DFT results

SevenNet-0 (machine-learned potential) gives Ni2AgCu6Sn3 in Imm2, no. 44 a formation energy of -0.02 eV per atom.

PBEsol+D3(BJ) gives Cd4S2SeTe in P-4m2, no. 115 (remark: doubtful: it includes the strain energy of another functional's geometry) a formation energy of -0.47 eV per atom.

GGA-PBEsol predicts that Cu2CdSnO4 in Imm2, no. 44 (remark: not the ground state) has a net spin moment of 0.08 Bohr magnetons per atom.

GGA-PBEsol gives a freestanding sheet of WMoS3Se (remark: doubtful) a conduction band minimum below the vacuum level of 4.20 eV.

rev-vdW-DF2 gives AmOBr in P4/nmm, no. 129 (remark: doubtful) a D(E) averaged from about 0.2 eV below to about 0.2 eV above EF of 1.721 states/eV per atom and a spin polarization near the Fermi level of 100 %.

GGA-PBEsol gives Zn3Sn2Se2Te3 in C2/m, no. 12 an elastic-constant Debye temperature TD of 201.1 K.

r²SCAN gives HfPd5 in Cmmm, no. 65 a calculated density of 12.64 g/cm^3, a mean nearest-neighbour distance of 2.775 angstrom, a lattice constant a of 3.992 angstrom, a unit-cell parameter b of 11.72 angstrom, a c of 3.992 angstrom and an average Hf-site bond length (12 nearest neighbors) of 2.793 angstrom.

Experimentally, unstrained CdTe (F-43m) has a volume of 34.01 Å³/atom (diffraction). GGA-PBEsol gives NaCl-type CdTe (+0.75% (111) biaxial strain) a volume of 27.0 Å³ per atom.

GGA-PBEsol gives Pb3CdSe4 in I4/mmm, no. 139 (6 GPa) a computed band gap of 0.00 eV.

PBEsol+DMFT gives ScVNO in P4/mmm, no. 123 a highest long-lived on-site d-electron moment in the paramagnetic (PM) phase of 2.760 μ_B and a maximum short-time (τ = 0) d-shell moment of 2.889 μ_B.

GGA-PBEsol predicts that PbSiAs2 in I-42d, no. 122 has a volume of 24.2 Å³ per atom.

SevenNet-l3i5 (machine-learned potential) predicts that PtAuO2 in P2/m, no. 10 has a bulk elastic modulus of 106 GPa.

MACE-MPA-0 (machine-learned potential) predicts that Mo2GaC in P-6m2, no. 187 has a bulk elastic modulus of 210 GPa.

GGA-PBEsol gives HfZrMo2O10 in P-1, no. 2 a volume of 17.1 Å³ per atom.

MACE-MPA-0+D3(BJ) (machine-learned potential) predicts that CH4N2Se in P4/nmm, no. 129 (2 GPa) (remark: doubtful: it relaxed to a cell whose proportions differ from the given one's by over 8%) has a volume of 11.0 Å³ per atom.

DFT-LDA predicts that ZnAl2O4 spinel in Fd-3m, no. 227 (under +1.5% shear between [001] and [110]) has a conduction-band effective mass of 0.35 mₑ.